Calculated properties

| Crystal | Space group | Case | Functional | Remark | Volume [Å³ per atom] | measured |
|---|---|---|---|---|---|---|
| cubic RuSrO3 | Pm-3m | - | SevenNet-0 (machine-learned potential) | not the ground state | 12.6 | RuSrO3 (Pnma): volume 12.08 Å³/atom (diffraction) |
| WGe2 | I4/mmm | under biaxial strain of +0.5% in the (100) plane | PBEsol | - | 15.0 | - |
| Sn5MgO6 | Cm | pressure: 10 GPa | PBE+D3(BJ) | - | 14.6 | - |
| Mn2LaGe2 | I4/mmm | - | PBE | - | 18.3 | - |